Computed values

Y$_2$O$_3$ (R$\bar{3}$c, No. 167), using the In$_2$O$_3$ cell parameters by PBE0@PBE → calculated smallest direct gap 7.636 eV [measured: unstrained Y2O3 (cubic, Ia-3): band gap = 5.6 eV]
ordered Sn$_{0.5}$Si$_{0.5}$C (P3m1, No. 156), ε$_{biax}$ = -2.4% in the (0001) plane by HSE06 → calculated smallest direct gap 2.260 eV
TiSSe (P3m1) by LDA → volume 18.8 Å³ per atom
Fe2C (Pnnm), -1.5% biaxial strain in the (100) plane by BLYP → net magnetic moment 0.96 μB per atom [measured: unstrained Fe2C (ε): saturation moment per atom = 1.15 μB]
ordered W$_{0.5}$Mo$_{0.5}$C (P6$_3$/mmc, No. 194) by r2SCAN → density of states within about 0.2 eV of the Fermi level 0.267 states/eV per atom
InGa$_2$AlSb$_4$ (Pmm2, No. 25), -2.25% biaxial strain in (100), no Poisson relaxation by PBEsol → calculated smallest direct gap 0.328 eV
alpha-Si3N4 (P31c), +3% biaxial strain in the (0001) plane, other dimensions held by LDA → calculated band gap 4.06 eV [measured: unstrained Si3N4 (P31c): optical gap = 5.6 eV (powder, diffuse reflectance edge)]
ordered AlP$_{0.5}$As$_{0.5}$ (P3m1, No. 156) by PET-OMat-S (machine-learned potential) → volume 22.2 Å³ per atom
ordered Ge$_{0.75}$Sn$_{0.25}$ (C2/m, No. 12) by PBEsol → mean distance from the Sn site to its 4 nearest neighbours 2.634 Å
post-perovskite MgGeO3 (Cmcm) by PBE (remark: doubtful: it includes the strain energy of another functional's geometry) → energy relative to the C2/c structure 89.56 meV/atom
TiBiFe2O6 (R3), -0.75% uniaxial strain along [0001] by SevenNet-0 (machine-learned potential) (remark: not the ground state) → volume 12.0 Å³ per atom
InAlBi2 (Amm2) by PW91 → volume 29.1 Å³ per atom
LaNiIn$_4$ (Cmcm, No. 63) by PBE → lattice constant a 4.535 Å, lattice constant b 17.02 Å, lattice constant c 7.300 Å [measured: a = 4.482, b = 16.895, c = 7.221 Å (diffraction, on the paper's own axes)]
ZrHfO4 (P-4m2), +1.2% uniaxial strain along [110] by PBE (remark: without LO-TO splitting) → highest zone-center phonon frequency 631 cm⁻¹
SrMgMnF$_6$ (P$\bar{3}$1c, No. 163) by PBE+U → formation energy -3.68 eV per atom
ordered Sn$_{0.5}$Ge$_{0.5}$Se$_2$ (P2/m, No. 10), ε$_{biax}$ = +1.5% in the (100) plane by PBE+D3(BJ) → volume 23.8 Å³ per atom
Ti2Pt3Se10 (P-3m1) by PBE+D3(BJ) → volume 20.6 Å³ per atom
La$_2$YAl$_3$O$_9$ (P$\bar{3}$m1, No. 164), +1.6% strain applied along the [11$\bar{2}$0] axis by LDA → hole mass (harmonic mean over directions) 0.873 m_e
AuCuIn$_4$ (I422, No. 97) by PET-OMat-S (machine-learned potential) (remark: without LO-TO splitting) → highest zone-center phonon frequency 155 cm⁻¹
Lu4IrAuAg2 (R-3m), -3.6% uniaxial strain along [0001] by PBEsol → density of states within about 0.2 eV of the Fermi level 0.554 states/eV per atom, energy relative to the unstrained cell 12.54 meV/atom, uniaxial stress, positive in tension -5.695 GPa
Pb$_6$SSe$_2$Te$_3$ (C2/m, No. 12) by PET-OMAD-S (machine-learned potential) → shear modulus (Hill average) 21.61 GPa, Young's modulus (Hill average) 56.01 GPa
MgZnO2 (P-4m2), +5.4% shear strain between [100] and [001] by GW (G₀W₀@PBE) → calculated smallest direct gap 3.816 eV [measured: MgZnO2 (alloy, P63mc): band gap = 4.5 eV (film)]
LiNbF$_6$ (R$\bar{3}$, No. 148) by GW (G₀W₀@PBE) → calculated smallest direct gap 9.606 eV
FePdCo$_2$ (I4/mmm, No. 139) by PBEsol → net magnetic moment 1.63 μB per atom